Q: What does DFT-r2SCAN give for Ni2InSn3 (Pn-3m, cubic)?
A: The average volume per atom is 19.8 Å^3/atom.

Task: estimate the DFT-r2SCAN result for CaPb4Te2Se3 (Cm, monoclinic).
Answer: average volume per atom 31.2 Å^3/atom

Q: What does DFT-r2SCAN give for hcp tantalum (P63/mmc, hexagonal)?
A: The average volume per atom is 18.5 Å^3/atom.
In the lab, Ta (P-421m) shows a volume of 18.44 Å³/atom (295 K, diffraction).

Task: estimate the DFT-PBEsol result for Fe4Co2PdNi (P4mm, tetragonal).
Answer: average volume per atom 11.5 Å^3/atom

Task: estimate the DFT-r2SCAN result for Pb3S2Te (Immm).
Answer: average volume per atom 29.4 Å^3/atom

Task: estimate the DFT-HSE06 result for Ti2Ag (I4/mmm, tetragonal) (-0.75% uniaxial strain parallel to [001]).
Answer: average volume per atom 17.1 Å^3/atom

Task: estimate the PET-MAD-S 1.6 (machine-learned potential) result for Li2LaYS4 (I-4m2).
Answer: average volume per atom 22.4 Å^3/atom

Task: estimate the DFT-r2SCAN result for Ag9Au (Pmmm, orthorhombic).
Answer: average volume per atom 17.3 Å^3/atom

Task: estimate the DFT-r2SCAN result for La4CuPdSn8 (Cm, monoclinic).
Answer: average volume per atom 27.2 Å^3/atom

Task: estimate the MACE-MPA-0 (machine-learned potential) result for NiZrGeAs (P4/nmm, tetragonal) (under 4 GPa).
Answer: average volume per atom 15.9 Å^3/atom

Task: estimate the DFT-PBEsol result for V2Ir3Cd (P4/mmm, tetragonal).
Answer: average volume per atom 14.5 Å^3/atom

Q: What does SCAN+rVV10 give for In2PAs (R-3m)?
A: The average volume per atom is 26.9 Å^3/atom.

Task: estimate the BEEF-vdW result for Ag2ZnGeS4 (I-42m).
Answer: average volume per atom 22.6 Å^3/atom

Q: What does MACE-MPA-0 (machine-learned potential) give for CaAg2PbSSe3 (P1, triclinic)?
A: The average volume per atom is 26.5 Å^3/atom.

Task: estimate the SevenNet-0+D3(BJ) (machine-learned potential) result for Mg2Mn2S3Se (Cm, monoclinic) (+1% uniaxial strain parallel to [001]).
Answer: average volume per atom 22.6 Å^3/atom

Task: estimate the revTPSS result for ZrTiVN3 (P3m1, trigonal) (+1.6% isotropic strain within the (0001) plane).
Answer: average volume per atom 10.2 Å^3/atom

Q: What does HSE12s give for Mg6Pd2AlGa (Pmm2, orthorhombic) (+0.5% uniaxial strain parallel to [010])?
A: The average volume per atom is 19.3 Å^3/atom.

Q: What does PET-OMat-S (machine-learned potential) give for Mg3Hg4Se2Te5 (R3m, rhombohedral) (-1.6% uniaxial strain parallel to [0001])?
A: The average volume per atom is 33.4 Å^3/atom.

Task: estimate the SevenNet-l3i5 (machine-learned potential) result for Ca2Sn4BiSb3 (Pm, monoclinic) (under 4 GPa).
Answer: average volume per atom 26.6 Å^3/atom

Task: estimate the rVV10 result for C7H9NO2S (P1, triclinic) (under 2 GPa) (remark: doubtful: the cell isn't fully relaxed).
Answer: average volume per atom 8.6 Å^3/atom
Experiment gives C7H9NO2S (P1) at ambient pressure a volume of 10.14 Å³/atom (295 K, diffraction).

Q: What does SevenNet-0 (machine-learned potential) give for MgCu4P2 (R-3m, rhombohedral) (+2% uniaxial strain parallel to [11-20])?
A: The average volume per atom is 13.8 Å^3/atom.

Task: estimate the DFT-r2SCAN result for In4Al2Sb3As3 (P-4m2).
Answer: average volume per atom 29.8 Å^3/atom

Task: estimate the DFT-PBEsol result for Mn2Co4GeSb (P4/mmm, tetragonal).
Answer: average volume per atom 12.2 Å^3/atom

Q: What does r2SCAN+D3(BJ)-ATM give for CaSiSe3 (Pm-3m)?
A: The average volume per atom is 23.1 Å^3/atom.